First-principles data

[rev-vdW-DF2] SnReTe4 in P2/m: DOS near EF (about ±0.2 eV) = 0.491 states/eV per atom
[MACE-MPA-0 (machine-learned potential)] AuSbSSe in R3m: heat of formation = -0.1 eV/atom
[DFT (PBE)] matlockite (PbFCl) in P4/nmm, +1.5% biaxial strain in the (001) plane: (001) out-of-plane strain = -2.055 %
[CHGNet 0.3.0 (machine-learned potential)] SrCo2O3 (strontium cobalt oxide) in Cmmm, -1.6% (010) biaxial strain (remark: doubtful: it relaxed to a cell whose proportions differ from the given one's by over 8%): average volume per atom = 14 A^3/atom
[GW (G0W0@PBE)] GaP (gallium phosphide): calculated minimum direct band gap = 2.774 eV; vs measured: smallest direct gap 2.78 eV (zincblende, 300 K)
[PBE+D3(BJ)] H4MgZnO4 in C2/m, +0.75% uniaxial deformation along [010]: average volume per atom = 8 A^3/atom
[MACE-MPA-0 (machine-learned potential)] PbZn3S4 (lead zinc sulfide) in R3m: C11 = 70.78 GPa, C12 = 52.65 GPa, C13 = 26.48 GPa, C33 = 102.9 GPa, C44 = -56.58 GPa
[DFT (PBE)] ScZrH4 (scandium zirconium hydride) in R-3m: calculated Eg = 0.0 eV
[DFT (PBE)] Cs2FeGaS4 (cesium iron gallium sulfide) in C2, +3% (001) biaxial strain (remark: doubtful): effective mass of electrons = 4.10 m_e
[MACE-MPA-0+D3(BJ) (machine-learned potential)] K2HgTiTe4 (potassium mercury titanium telluride) in I-42m, -3% (001) biaxial strain (remark: without LO-TO splitting): highest phonon wavenumber at q = 0 (without LO–TO splitting) = 254 cm^-1
[PET-MAD-S 1.6 (machine-learned potential)] AgCNS in P6_3mc: heat of formation = 0.2 eV/atom; vs measured: AgCNS (C2/c): formation enthalpy 88 kJ/mol (298 K)
[HSE06@PBE] rock-salt LiH, -2% (111) biaxial strain: calculated Eg = 3.9 eV